Computed values

Within PET-OMat-S (machine-learned potential), cubic Sr₂FeOsO₆ in Fm3̄m (biaxial ε_∥ = +3%, (111) plane) is found to have a V/N of 13 A^3/atom.
orthorhombic ScTaC₂ in Imma was studied in PET-OMAD-S (machine-learned potential), where its V/N equals 11 A^3/atom.
orthorhombic HfZrW₂Mo₂ in Imm2 was studied in r2SCAN meta-GGA, where its V/N equals 18 A^3/atom.
Within MACE-MPA-0 (machine-learned potential), tetragonal VSi₂ in I4/mmm is found to have a V/N of 13 A^3/atom. When VSi2 (P6422) is measured, the volume is 12.82 Å³/atom (diffraction).